Computed values

formula & space group & system & theory & theoretical bandgap energy [eV] & measured \\
\hline
NbZr3N4 & No. 123 & - & DFT-PBEsol & 0.00 & - \\
B3 zinc(II) oxide & - & -3% equibiaxial strain in (111) & HSE06@PBE & 2.46 & unstrained ZnO (zinc blende, F-43m): band gap 3.27 eV \\
ZnSrPF & No. 129 & - & HSE06@PBE & 1.66 & - \\
rocksalt strontium sulphide & - & +1.2% equibiaxial strain in (001) & DFT-PBEsol & 2.31 & unstrained SrS (face-centred cubic, Fm-3m): band gap 4.3 eV \\
GaSc2N3 & No. 139 & - & WC & 0.39 & - \\
lanthanum triiodide & No. 225 & - & DFT-r2SCAN & 1.58 & LaI3 (Cmcm): band gap 3.3 eV \\
cubic cadmium(II) selenide & No. 216 & - & HSEsol & 1.42 & band gap 1.7 eV (zincblende, 300 K) \\
sodium indate & No. 166 & - & HSE06@PBE & 3.52 & band gap 3.9 eV (rhombohedral delafossite, powder, diffuse reflectance spectroscopy) \\
rock-salt NaBr & Fm-3m & - & PBEsol+D3(BJ) & 4.24 & band gap 7.5 eV (rock-salt, approximate) \\
antifluorite dilithium selenide & No. 225 & +1.5% equibiaxial strain in (001) & PBE+SOC & 3.08 & - \\
zinc-blende GaSb & F-43m & +1% biaxial strain in the (110) plane & mBJ & 0.70 & unstrained GaSb (F-43m): band gap 0.67 eV (direct) \\
fluorite cadmium(II) fluoride & - & +1.6% biaxial strain in (001), no Poisson relaxation & HSE06@PBE & 4.98 & unstrained CdF2 (cubic fluorite, Fm-3m): band gap 8.0 eV \\
AlGaInAs3 & No. 44 & in the unit cell of InGaAlP3 & DFT-PBEsol & 1.06 & - \\
lithia & No. 225 & at a pressure of 4 GPa & WC & 4.98 & Li2O (Fm-3m) at ambient pressure: band gap 8.0 eV \\
B2AsSb & No. 115 & - & DFT-PBEsol & 0.74 & - \\
vacancy-ordered double perovskite cesium hexaiodotellurate & - & +2.4% equibiaxial strain in (001) & HSE06@PBE & 1.71 & unstrained Cs2TeI6 (Fm-3m): optical gap 1.52 eV (optical) \\